Zinc at the yttrium position (site 2 of 2) in Y₂InScO₆ (R3, no. 146) (doped with 25% zinc) was studied in WC (remark: doubtful: a missing or small moment may come from starting with too little spin, or none), where its calculated maximum gap around the Fermi energy equals 3.711 eV.

Iodine at the sulfur position in a sheet of MoS₂ (doped with 12.5% iodine) was studied in DFT-LDA, where its calculated maximum gap around the Fermi energy equals 1.242 eV and its calculated HOMO-LUMO energy gap ΔEHL equals 0.000 eV.

Within DFT (PBE), Zn₂Cd₃MgTe₆ (P3m1, no. 156) is found to have a calculated maximum gap around the Fermi energy of 0.930 eV and a calculated HOMO-LUMO energy gap ΔEHL of 0.930 eV.

Germanium at the gallium position in ordered Ga₀.₅Al₁.₅O₃ (R3, no. 146) (1 of 4 replaced) was studied in DFT-LDA, where its calculated maximum gap around the Fermi energy equals 3.472 eV and its calculated HOMO-LUMO energy gap ΔEHL equals 0.000 eV. Experiment gives Ga0.5Al1.5O3 (alloy, R-3c) a band gap of 7.88 eV (film, XPS energy-loss onset).

Within DFT (PBE), a neutral vacancy on the nitrogen sublattice (site 5 of 5) in AlSc₃YN₅ (R3m, no. 160) (calculated in a cell of 30 atoms) is found to have a calculated maximum gap around the Fermi energy of 0.656 eV and a calculated HOMO-LUMO energy gap ΔEHL of 0.000 eV.

Fluorine at the oxygen position (site 2 of 6) in ordered W₀.₅Mo₀.₅O₃ (Pm, no. 6) (ε_biaxial = +3%, strain plane (001) in the ordered-cell basis, doping level 1/24) was studied in DFT-LDA, where its calculated maximum gap around the Fermi energy equals 1.152 eV and its calculated HOMO-LUMO energy gap ΔEHL equals 0.000 eV.

InNaSe₂ (R-3m, no. 166) was studied in DFT (PBEsol), where its calculated maximum gap around the Fermi energy equals 1.008 eV and its calculated HOMO-LUMO energy gap ΔEHL equals 1.008 eV.

Within DFT (PBE), PtCs₂C₂ (P-3m1, no. 164) is found to have a calculated maximum gap around the Fermi energy of 1.230 eV and a calculated HOMO-LUMO energy gap ΔEHL of 1.230 eV.

ordered Ge₀.₃Si₀.₇ (Imm2, no. 44) was studied in PBE+rVV10L, where its calculated maximum gap around the Fermi energy equals 0.542 eV and its calculated HOMO-LUMO energy gap ΔEHL equals 0.542 eV. In experiments on Ge0.3Si0.7 (alloy, amorphous), the optical gap is 1.55 eV (film, hydrogenated (a-Si1-xGex:H), glow discharge).

Al₃As₂Sb (P3m1, no. 156) was studied in HSE06 hybrid DFT, where its calculated maximum gap around the Fermi energy equals 1.109 eV and its calculated HOMO-LUMO energy gap ΔEHL equals 1.109 eV.

Within revPBE, NaLi2F3 (P21/m) is found to have a calculated maximum gap around the Fermi energy of 7.097 eV and a calculated HOMO-LUMO energy gap ΔEHL of 7.097 eV.

Neutral indium on the gallium site (site 2 of 3) in Al₂Ga₃InN₆ (P3m1, no. 156) (calculated in a cell of 36 atoms) was studied in HSE06@PBE, where its calculated maximum gap around the Fermi energy equals 2.026 eV and its calculated HOMO-LUMO energy gap ΔEHL equals 2.026 eV.

Y₂O₃ (R-3c, no. 167) was studied in HSE06@PBE, where its calculated maximum gap around the Fermi energy equals 6.213 eV and its calculated HOMO-LUMO energy gap ΔEHL equals 6.213 eV. Experiment gives Y2O3 (Ia-3) a band gap of 5.6 eV (approximate).

CuAu-ordered Ga₀.₅Al₀.₅N was studied in AM05, where its calculated maximum gap around the Fermi energy equals 2.952 eV and its calculated HOMO-LUMO energy gap ΔEHL equals 2.952 eV.

Within HSE06@PBE, C substituting for N (site 1 of 2) in orthorhombic MgSiN2 (Pna21) (1 in 16) is found to have a calculated maximum gap around the Fermi energy of 3.391 eV, a calculated HOMO-LUMO energy gap ΔEHL of 1.586 eV, a total spin moment per cell of 1 μB and a largest atomic spin magnetic moment of 0.194 μB. Experiment gives undoped MgSiN2 (wurtzite-type superstructure, orthorhombic, Pna21) a band gap of 5.6 eV (powder, X-ray absorption and emission spectroscopy).

Within HSE06 hybrid DFT, Al substituting for Si in Ge3Si3N8 (R3) (1 in 6) is found to have a calculated maximum gap around the Fermi energy of 3.908 eV, a calculated HOMO-LUMO energy gap ΔEHL of 0.000 eV, a total spin moment per cell of 0.999 μB and a largest atomic spin magnetic moment of 0.158 μB.